Simulation summary

formula & symmetry & method & volume [Å³/atom] & observed \\
\hline
Cu4LaCa & Imm2, #44 & r2SCAN meta-GGA & 19.1 & - \\
bismuth disulfide & C2/m, #12 & r²SCAN+rVV10 & 24.1 & - \\
lanthanum copper oxide & Cmce, #64 & r2SCAN meta-GGA & 13.6 & volume 13.63 Å³/atom (diffraction) \\
strontium nickelate & C2/m, #12 & r²SCAN+U & 11.7 & - \\
SiTe3O8 & Ia-3, #206 & HSE06 hybrid DFT & 13.2 & - \\
ZrMg2N2 & P-3m1, #164 & r²SCAN+rVV10 & 13.6 & - \\
Ni2GaSi3 & R-3m & r2SCAN meta-GGA & 13.3 & - \\
Ga2NiCoTh & P4/nmm, #129 & DFT-LDA & 15.8 & - \\
YLaN2 & Pna21, #33 & r2SCAN meta-GGA & 19.5 & - \\
Sn4Hg4Li11SbTe20 & I-4, #82 & r²SCAN+rVV10 & 32.1 & - \\
Mo6AsTe6Br & R-3, #148 & r²SCAN+rVV10 & 25.0 & - \\
Ti7CeN8 & Fm-3m, #225 & r2SCAN meta-GGA & 10.3 & - \\